First-principles data

Task: estimate the vdW-DF-C09 result for Co3Ni in R-3m.
Answer: net magnetic moment μ 1.4 μB/atom

Q: What does AM05 give for Al4As4InSb in Cm, No. 8?
A: The computed band gap Eg is 0.5 eV.

Q: What does HSE give for the (001) surface of ZrTiGe in I4/mmm (14.8 Å film)?
A: The work function Φ is 3.3 eV.

Task: estimate the PET-MAD-S 1.6 (machine-learned potential) result for the V_Mg× defect (site 7 of 7) in GaMg14Sn in Amm2, No. 38 (32-atom simulation cell, with respect to the elemental phases).
Answer: formation energy 0.8 eV

Q: What does HSE give for Nb4CoAg2 in Cmmm?
A: The compression modulus is 179 GPa.

Q: What does MS1 give for the H_i× defect in I in P2/c, No. 13 (32-atom simulation cell, with respect to the elemental phases) (remark: doubtful: it includes the strain energy of another functional's geometry)?
A: The formation energy is 1.0 eV.

Task: estimate the HISS result for a sheet of TaMo2S3Se3 in Cm (2 layers).
Answer: N(E) within ~0.2 eV of EF 0.230 states/eV per atom

Task: estimate the GGA-PBEsol result for the Ge4Pd3(11-20) surface in R-3m, No. 166 (t_film = 3.9 Å).
Answer: work function Φ 4.8 eV

Task: estimate the r²SCAN result for the SbScTe(010) surface in Pnma, No. 62 (t_film = 4.0 Å).
Answer: work function Φ 4.6 eV

Task: estimate the r²SCAN result for the Sn_Mg defect (next to 4 In and 8 Mg) in AlInMg6 in P4/mmm, No. 123 (site fraction 1/24).
Answer: unit-cell edge length a 4.436 angstrom, c-axis lattice parameter 8.776 angstrom, mean distance between the dopant and its 12 nearest neighbours 3.181 angstrom and ΔV/V (per-atom volumes) 0.577 %

Task: estimate the HSE result for a (100) film of C2HfTi (around 10 Å thick, {110} surface in the parent cubic setting, substitutional Mo on the outermost Ti sites).
Answer: N(E) within ~0.2 eV of EF 0.297 states/eV per atom

Q: What does r²SCAN give for Ag substituting for Ti in ilmenite-type ZnTiO3 in R-3 (1 in 8)?
A: The computed width of the largest electronic gap close to EF is 2.045 eV and the computed HOMO-LUMO gap is 0.000 eV.
In experiments on undoped ZnTiO3 (R-3), the band gap is 3.1 eV.

Q: What does HSE give for the Co3Fe2Ni2(100) surface in C2/m, No. 12 (t_film = 7.7 Å)?
A: The N(E) within ~0.2 eV of EF is 0.290 states/eV per atom, the spin polarization near the Fermi level is -4.86 % and the largest on-site spin moment is 3.384 μB.

Q: What does GGA-PBEsol give for the As2AuHf6(10-10) surface in P-62m, No. 189 (t_film = 6.4 Å)?
A: The N(E) within ~0.2 eV of EF is 1.082 states/eV per atom.

Q: What does HISS give for the H_i× defect in Ba2BiFeO6 in I4/mmm, No. 139 (supercell size: 30 atoms) (remark: not the ground state)?
A: The total magnetization of the cell is 14.02 μB and the largest on-site spin moment is 4.030 μB.

Task: estimate the OFR2 result for Fe12NbTa3 in Im-3m, No. 229 (remark: doubtful: it includes the strain energy of another functional's geometry).
Answer: formation energy referenced to the Pm-3m phases of NbFe3 and TaFe3 -0.038 meV atom⁻¹

Q: What does HSE give for AlHfNZr2 in Cmcm, No. 63?
A: The computed band gap Eg is 0.0 eV.

Task: estimate the optB86b-vdW result for the I_Te defect (site 2 of 3) in Pt4S2Se3Te3 in Pm, No. 6 (x_I = 16.7%).
Answer: N(E) within ~0.4 eV of EF 0.345 states/eV per atom

Task: estimate the AM05 result for tausonite (O3SrTi).
Answer: modulus of rigidity (Hill average) 120.7 GPa, aggregate Young's modulus Y (VRH) 297.6 GPa, C11 352.6 GPa, C12 102.6 GPa, C44 117.9 GPa and Poisson's ratio (Hill) 0.233
In experiments on it, the shear modulus is 115 GPa, the Young's modulus is 285 GPa, the C11 is 322 GPa (cubic perovskite, resonant ultrasound spectroscopy), the C12 is 100.64 GPa (cubic, single crystal, 298 K), the C44 is 123.6 GPa (single crystal, 293 K, ultrasonic) and the Poisson's ratio is 0.237.

Task: estimate the GGA-PBEsol result for CaLa4Zn5 in P4/mmm.
Answer: compression modulus 47 GPa

Q: What does PET-OMat-S (machine-learned potential) give for the Bi_Sb defect (site 2 of 2) in In4Sb3Se in I-42m, No. 121 (site fraction 1/12)?
A: The substitutional energy is 0.3 eV.

Q: What does r²SCAN give for the Ga_Zn defect in Co2Ge2ScZn in P-3m1, No. 164 (site fraction 1/6)?
A: The N(E) within ~0.4 eV of EF is 0.617 states/eV per atom.

Task: estimate the HSE result for the Cu2MnS4Si(100) surface in I-42m, No. 121 (t_film = 10.6 Å).
Answer: ionisation energy 6.9 eV

Q: What does HSE give for the P_Ge defect (site 3 of 3) in Ge5Si3 in P-4m2, No. 115 (site fraction 1/20) (remark: doubtful: it includes the strain energy of another functional's geometry)?
A: The substitutional energy is 0.8 eV.

Task: estimate the HSE result for Ag3PSe4 in Pmn2_1, No. 31.
Answer: computed width of the largest electronic gap close to EF 1.430 eV and computed HOMO-LUMO gap 1.430 eV

Q: What does r²SCAN give for the GaPd2SnSr(100) surface in P4/nmm, No. 129 (t_film = 9.2 Å)?
A: The surface energy is 0.9 J/m².

Q: What does r²SCAN give for the Al2BaO8Ti2(10-11) surface in P-3, No. 147 (t_film = 8.2 Å)?
A: The E_vac − E_CBM is 2.1 eV.

Q: What does HSE give for Al5As3BiInP2 in P1, No. 1 (remark: doubtful: it includes the strain energy of another functional's geometry)?
A: The formation energy referenced to the Cm phases of InAl5P2Bi4 and InAl5P2As4 is 10.89 meV atom⁻¹.

Task: estimate the r²SCAN result for Bi3CN2Sc9 in P-3m1, No. 164.
Answer: N(E) within ~0.4 eV of EF 0.775 states/eV per atom and formation energy referenced to the Pm-3m phases of Sc3BiN and Sc3BiC -2.341 meV atom⁻¹

Q: What does GGA-PBEsol give for a (010) film of Ag2Cu2O6Te (thickness: approx. 9 Å, indexing: ordered cell, substitution: Cr for outermost Cu)?
A: The N(E) within ~0.2 eV of EF is 0.334 states/eV per atom, the spin polarization near the Fermi level is -67.60 % and the largest on-site spin moment is 2.179 μB.

Task: estimate the GGA-PBEsol result for Al5Mn2V in I4/mmm, No. 139.
Answer: compression modulus 137 GPa

Q: What does optB88-vdW give for the S_Br defect (site 3 of 3) in Br3ClH2Sc2 in P3m1, No. 156 (site fraction 1/12) (remark: doubtful: it includes the strain energy of another functional's geometry)?
A: The substitutional energy is 2.2 eV.